First-principles data

[GGA-PBEsol] Yb₆O₆SeS₂ (space group P3̄1m): volume = 15 Å³/atom
[r²SCAN] InGa₅P₂Bi₄ (space group P3m1): volume = 29 Å³/atom
[r²SCAN+D3(BJ)] GeAsSe (space group Pnna), +0.75% equibiaxial strain in (001): volume = 26 Å³/atom [expt.: unstrained GeAsSe (Pnna): volume 24.94 Å³/atom (diffraction)]
[WC] Sr2HfPtO6 (space group Fm-3m), at 10 GPa: volume = 12 Å³/atom